Ni3PdSi4 [P21/m] was studied in phonons alone in r2SCAN, at 300 K, where its r2SCAN electron mean free path at 300 K equals 10.1 nm.
Within DFT (r2SCAN), La3Mo2N6 [I4/mmm] is found to have an E_form of -1.25 eV per atom.
Within phonons alone in r2SCAN, at 300 K, NbTcAl [P4/nmm] is found to have a r2SCAN electron mean free path at 300 K of 11.9 nm.
BaGeS3 [P21/c] was studied in hybrid DFT (HSE06), where its calculated minimum direct band gap equals 3.15 eV.
Within strained cells' stresses (r2SCAN), RbCuHfSe3 [Cmcm] (temperature: 600, bands: hse06, carriers: electrons, doping: 19) is found to have a longitudinal modulus M passed to AMSET of 71 GPa.
Within hybrid DFT (HSE06), MgHfN2 [I41/amd] is found to have a calculated minimum direct band gap of 1.78 eV.
Within DFT (r2SCAN), Nb3SbTe3 [P63/m] is found to have a calculated density of 7.13 g/cc, a decomposition energy (negative if stable) of 3 meV/atom, a cohesive energy (E_coh) of 4.59 eV per atom and a DOS at the Fermi level of 0.35 per eV per atom.
BaLaGaO4 [P212121] was studied in a fit to the RPA's screening (on r2SCAN's bands), where its screening parameter equals 1.40 Å⁻¹.
YMoB4 [Pbam] was studied in DFT (r2SCAN), where its volume per atom equals 10.6 A^3/atom. Measurements on it find a volume of 10.51 Å³/atom (diffraction).
DyTiSbO6 [P312] was studied in hybrid DFT (HSE06), where its volume per atom equals 12.4 A^3/atom.
MgNi3B [Pm-3m] was studied in DFT-PBEsol, where its bulk modulus equals 167 GPa.
antiperovskite Er3AlC was studied in DFT (r2SCAN), where its calculated density equals 8.09 g/cc, its decomposition energy (negative if stable) equals -92 meV/atom and its DOS at the Fermi level equals 0.09 per eV per atom.
Cs4Ti3S14 [C2/c] was studied in r2SCAN's bands fitted to HSE06's (with spin-orbit coupling), where its band gap E_g used in the calculation (HSE06 including spin–orbit interaction, overlap counted as negative) equals 2.28 eV.
Sc2TiO5 [Cmc21] was studied in DFT (r2SCAN), where its κ_ph,a (300 K, r2SCAN BTE) equals 9.38 W/(m K), its lattice thermal conductivity along the b axis at 300 K (BTE, r2SCAN) equals 7.71 W/(m K), its lattice thermal conductivity along [001] at 300 K obtained by solving the BTE with r2SCAN force constants equals 9.33 W/(m K), its κ-weighted median phonon MFP (r2SCAN, BTE, 300 K) equals 50.0 nm, its isotopically pure average lattice thermal conductivity at 300 K (r2SCAN, BTE) equals 8.82 W/(m K) and its four-phonon contribution to the total scattering rate of heat-carrying phonons at 300 K (BTE, r2SCAN) equals 8.6 %.
Within DFT (r2SCAN), Zr2FeNi6(26-1) [C2/m] is found to have a WF of 3.96 eV.
Within DFT (r2SCAN), Th3C2Cl [P63/mmc] is found to have a volume per atom of 21.4 A^3/atom.